Calculated properties

| crystal | space group | case | measured | theory | volume [Å³ per atom] |
|---|---|---|---|---|---|
| La2YO3 | #164 | under biaxial strain of +2.4% in the (0001) plane | - | r2SCAN | 16.3 |
| Ni3InSnSe2 | #166 | - | - | r2SCAN | 17.1 |
| cadmium(II) selenide | #136 | - | CdSe (P63mc): volume = 28.05 Å³/atom (diffraction) | OFR2 | 29.7 |
| BiSbAs2 | #160 | +1% strain applied along the [1-100] axis | - | PBEsol+D3 | 26.3 |
| Mg4ZnO5 | #160 | - | - | SevenNet-l3i5 (machine-learned potential) | 12.3 |
| In2GaAl2N5 | #160 | - | - | PBEsol | 12.6 |
| BaSr2CaSe3S | #6 | - | - | r2SCAN | 30.4 |
| Nb2Mo3Si | #65 | - | - | PET-OMat-S (machine-learned potential) | 16.1 |
| In2AlN3 | P3m1 | at 15 GPa | - | r2SCAN | 12.8 |
| yttrium indate | #33 | - | YInO3 (P63cm): volume = 13.86 Å³/atom (diffraction) | r2SCAN | 13.0 |
| VPd2Zn | #123 | - | - | WC | 13.8 |
| γ-magnesium orthogermanate | - | - | volume = 10.01 Å³/atom (diffraction) | LDA | 9.9 |
| ramsdellite-type titanium(IV) oxide | - | at a pressure of 5 GPa | TiO2 (Pnma) at ambient pressure: volume = 11.43 Å³/atom (diffraction) | PBEsol | 10.6 |
| Cs3RbBr4 | Cmmm | +1% uniaxial strain along [001] | - | PBEsol | 45.1 |
| Cd5S2Se3 | R3m | +0.5% biaxial strain in the (0001) plane | - | HSE06 | 27.7 |
| dolomite-type BaB2SnO6 | - | under biaxial strain of -1% in the (0001) plane | - | PBEsol | 12.8 |